Computed values

Q: What does N12 give for MnCo$_2$Ge in Cmmm, no. 65?
A: The near-Fermi-level density of states (DOS, window half-width ≈ 0.4 eV) is 0.487 states/eV per atom, the DOS spin polarization near E$_F$ is 42.91 % and the maximum atom-resolved spin moment is 2.975 Bohr magnetons.
Experimentally, MnCo2Ge (Fm-3m) has an ordered moment of 3.25 μB (for Mn, XMCD).

Q: What does SevenNet-l3i5 (machine-learned potential) give for Mo$_3$PbO$_8$ in Immm, no. 71?
A: The bulk modulus B$_0$ is 109 GPa.